{"compound": "Zr3CuP", "space_group": "Cmcm", "method": "TM", "density of states within about 0.4 eV of the Fermi level [states/eV per atom]": 0.832}
{"compound": "KPuCO5", "space_group": "#194", "system": "neutral Vac_O (1-fold site), 48 atoms/cell", "method": "vdW-DF2", "remark": "doubtful: the moment doesn't fit the electron count, so bands are partly filled on this k-mesh", "net spin moment of the cell [μB]": 10.53, "largest spin moment on one atom [μB]": 4.610}
{"compound": "Zr3VO", "space_group": "#63", "method": "EV93", "theoretical band gap [eV]": 0.00}
{"compound": "Mn2Cr3AlS8", "space_group": "#166", "method": "HSE06 hybrid DFT", "theoretical widest gap near the Fermi level [eV]": 1.900, "theoretical gap between filled and empty levels [eV]": 1.900, "largest spin moment on one atom [μB]": 4.425}
{"compound": "AuAgBiSe3", "space_group": "#11", "system": "neutral Vac_Ag, 24 atoms/cell", "method": "r2SCAN meta-GGA", "remark": "doubtful: the cells may differ in a second way, such as a distortion that only some of them made, so their differences needn't come from the stated change", "density of states within about 0.4 eV of the Fermi level [states/eV per atom]": 0.129}
{"compound": "AlB2-type YB2", "space_group": "#191", "system": "vanadium at the Y position, 1 out of 8", "method": "r2SCAN meta-GGA", "substitution energy [eV]": 0.65}
{"compound": "Ti4Co3Pd", "space_group": "#12", "method": "DFT (PBEsol)", "density of states within about 0.4 eV of the Fermi level [states/eV per atom]": 1.246, "spin polarisation near the Fermi level [%]": 2.91, "largest spin moment on one atom [μB]": 0.582}
{"compound": "Pt3ZrTeSe7", "space_group": "#156", "system": "P_Se (site 7 of 7), 1 out of 21", "method": "rVV10", "substitution energy [eV]": 0.13}
{"compound": "Mg3PdAu", "space_group": "Cmcm", "system": "(001) surface, 9.4 Å film", "method": "r2SCAN+rVV10", "theoretical band gap [eV]": 0.00}
{"compound": "BaCrO4", "space_group": "#141", "system": "Cs_Ba, 1 out of 6", "method": "r2SCAN meta-GGA", "remark": "doubtful", "net spin moment of the cell [μB]": 1.001, "largest spin moment on one atom [μB]": 0.122}
{"compound": "ScPd5S", "space_group": "#123", "system": "neutral S_i, 28-atom supercell, referenced to the pure elements", "method": "rev-vdW-DF2", "remark": "doubtful: it includes the strain energy of another functional's geometry", "formation energy [eV]": 1.20}
{"compound": "MnCo2Ga4", "space_group": "#123", "method": "r2SCAN meta-GGA", "density of states within about 0.4 eV of the Fermi level [states/eV per atom]": 0.457, "largest spin moment on one atom [μB]": 3.321}
{"compound": "Ca5Sn3H", "space_group": "#69", "system": "Sr_Ca (4-fold site), 1 out of 20", "method": "HSE06 hybrid DFT", "remark": "doubtful: it includes the strain energy of another functional's geometry", "substitution energy [eV]": 0.25}
{"compound": "L12 NbRu3", "system": "Zr_Ru, 1 out of 24", "method": "PET-OMAD-S (machine-learned potential)", "substitution energy [eV]": -0.04}
{"compound": "Ba3Ga2Al3", "space_group": "#194", "system": "K_Ba (14-fold site), 1 out of 12", "method": "DFT (PBEsol)", "substitution energy [eV]": 1.33}
{"compound": "TiPd3", "space_group": "I4/mmm", "system": "neutral Pd vacancy (site 2 of 2), 32-atom cell, Pd-rich", "method": "DFT (PBEsol)", "formation energy [eV]": 2.23}
{"compound": "IrRhCo2", "space_group": "#119", "system": "neutral Vac_Co (site 2 of 2), 36 atoms/cell", "method": "PBEsol+DMFT", "largest lasting moment of a d shell in the paramagnet [μB]": 0.689, "largest instantaneous moment of a d shell [μB]": 1.635}
{"compound": "K2Cd2STe2", "space_group": "#12", "system": "neutral O_i, 28-atom supercell, referenced to the pure elements", "method": "HSE06 hybrid DFT", "formation energy [eV]": -0.45}
{"compound": "TaW4N5", "space_group": "#8", "system": "Mo_W (site 1 of 2), 1 out of 12", "method": "HSE06 hybrid DFT", "remark": "doubtful: the cell isn't fully relaxed", "density of states within about 0.4 eV of the Fermi level [states/eV per atom]": 0.370}
{"compound": "ordered Sc2Se1.5Te1.25S0.25", "space_group": "#6", "method": "r2SCAN+D3(BJ)", "theoretical band gap [eV]": 0.72}
{"compound": "Sc2TiZn3", "space_group": "P4/mmm", "method": "r2SCAN meta-GGA", "density of states within about 0.2 eV of the Fermi level [states/eV per atom]": 0.835}
{"compound": "RbNaHg2Br6", "space_group": "R-3", "system": "(11-20) surface, 14.2 Å film", "method": "HSE06 hybrid DFT", "remark": "doubtful: it includes the strain energy of another functional's geometry", "surface energy [J/m2]": 0.00}
{"compound": "stannite Cu2ZnSiTe4", "method": "SCAN0", "theoretical widest gap near the Fermi level [eV]": 2.025, "theoretical gap between filled and empty levels [eV]": 2.025, "observed": "band gap 1.47 eV (tetragonal)"}
{"compound": "eulytite (Bi4Si3O12)", "system": "Ni_Bi, 1 out of 8", "method": "r2SCAN meta-GGA", "remark": "doubtful: the run may have ended in a false, metastable or unconverged electronic or spin state", "mean distance from the doped site to its 3 nearest neighbours [Å]": 1.897}
{"compound": "HfTi2GeO8", "space_group": "Pm", "system": "neutral Hf-on-Ti antisite (site 2 of 2), 24-atom cell", "method": "GW (G0W0 from r2SCAN)", "theoretical widest gap near the Fermi level [eV]": 5.778, "theoretical gap between filled and empty levels [eV]": 5.778}
{"compound": "Cu2ZnSnS4", "space_group": "I-42m", "system": "Ag substituting for Zn, 1 in 4", "method": "r2SCAN meta-GGA", "substitution energy [eV]": 1.63}
{"compound": "Fe7Pt", "space_group": "#229", "method": "r2SCAN meta-GGA", "lattice constant a [Å]": 5.822}
{"compound": "TiMn2Ga5", "space_group": "I4/mmm", "method": "r2SCAN meta-GGA", "lowest optical phonon at the zone centre (negative if imaginary) [cm⁻¹]": 114.5}
{"compound": "YbGa", "space_group": "#221", "method": "MS-PBEl", "remark": "doubtful: it includes the strain energy of another functional's geometry", "formation energy [eV/atom]": -0.55}
{"compound": "Ti5PtZn2", "space_group": "#12", "system": "In_Zn, 1 out of 8", "method": "HSE06 hybrid DFT", "density of states within about 0.4 eV of the Fermi level [states/eV per atom]": 0.684}
{"compound": "scheelite ScVO4", "system": "Hf_V, 1 out of 10", "method": "PBEsol+U", "theoretical widest gap near the Fermi level [eV]": 2.611, "theoretical gap between filled and empty levels [eV]": 0.000, "observed": "undoped ScVO4 (I41/amd): optical gap 3.49 eV (77 K, lowest band of the luminescence excitation spectrum)"}
{"compound": "ZrCoNiZn", "space_group": "#216", "system": "(110) face, 8.5 Å thick film", "method": "HSE06 hybrid DFT", "work function [eV]": 3.92}